DFT results

When InSbAl2N4 [Pm] is calculated with PET-MAD-S 1.6 (machine-learned potential), the shear modulus (Hill average) is 35.81 GPa, the Young's modulus (Hill average) is 98.85 GPa, the Poisson's ratio (Hill average) is 0.380, the longitudinal speed of sound in a polycrystal is 5.875 km/s, the transverse speed of sound in a polycrystal is 2.581 km/s and the elastic Debye temperature is 365.4 K. When CoAg2Al5 [P-3m1] is calculated with PET-OMat-S (machine-learned potential), the shear modulus (Hill average) is 27.57 GPa, the Young's modulus (Hill average) is 75.09 GPa, the elastic constant C11 is 129.1 GPa, the elastic constant C12 is 67.60 GPa, the elastic constant C13 is 69.94 GPa and the elastic constant C33 is 142.6 GPa. When HfTiVN3 [P-3m1] (P-3m1 order with 33% unlike pairs) is calculated with PET-MAD-S 1.6 (machine-learned potential), the shear modulus (Hill average) is 141.3 GPa, the Young's modulus (Hill average) is 358.2 GPa, the highest zone-centre vibration of the computed cell is 609.5 cm⁻¹, the energy relative to the P3m1 order is 7.009 meV/atom, the Poisson's ratio (Hill average) is 0.267 and the longitudinal speed of sound in a polycrystal is 7.082 km/s. We ran MACE-MPA-0 (machine-learned potential) on BaSrNb2O6 [P4/mmm] and found that its shear modulus (Hill average) is 71.77 GPa, its Young's modulus (Hill average) is 187.7 GPa, its elastic constant C11 is 255.3 GPa, its elastic constant C12 is 142.6 GPa, its elastic constant C13 is 88.62 GPa and its elastic constant C33 is 312.7 GPa. When Ta3V3GaGe [R3] is calculated with PET-MAD-S 1.6 (machine-learned potential), the shear modulus (Hill average) is 68.54 GPa, the Young's modulus (Hill average) is 180.5 GPa, the elastic constant C11 is 251.6 GPa, the elastic constant C12 is 120.6 GPa, the elastic constant C13 is 120.0 GPa and the elastic constant C33 is 254.4 GPa. When ZrTa4C5 [R-3m] is calculated with PET-OMAD-S (machine-learned potential), the shear modulus (Hill average) is 162.4 GPa, the Young's modulus (Hill average) is 410.0 GPa, the elastic constant C11 is 493.6 GPa, the elastic constant C12 is 162.6 GPa, the elastic constant C13 is 208.5 GPa and the elastic constant C33 is 441.8 GPa. Experiment gives ZrTa4C5 (Fm-3m) a shear modulus of 178 GPa (298 K, about 91% dense) and a Young's modulus of 406.4 GPa (298 K, about 91% dense). We ran PET-OMat-S (machine-learned potential) on Ru2CuNi [Pmmm] and found that its shear modulus (Hill average) is 79.98 GPa, its Young's modulus (Hill average) is 214.7 GPa, its Poisson's ratio (Hill average) is 0.342, its longitudinal speed of sound in a polycrystal is 5.593 km/s, its transverse speed of sound in a polycrystal is 2.741 km/s and its elastic Debye temperature is 393.4 K. When α-tin monosulfide is calculated with rVV10, the shear modulus (Hill average) is 18.19 GPa and the Young's modulus (Hill average) is 45.87 GPa. Measurements on it find a shear modulus of 23.11 GPa (polycrystal, 97% dense, ultrasonic speeds) and a Young's modulus of 39.6 GPa (ultrasonic pulse echo).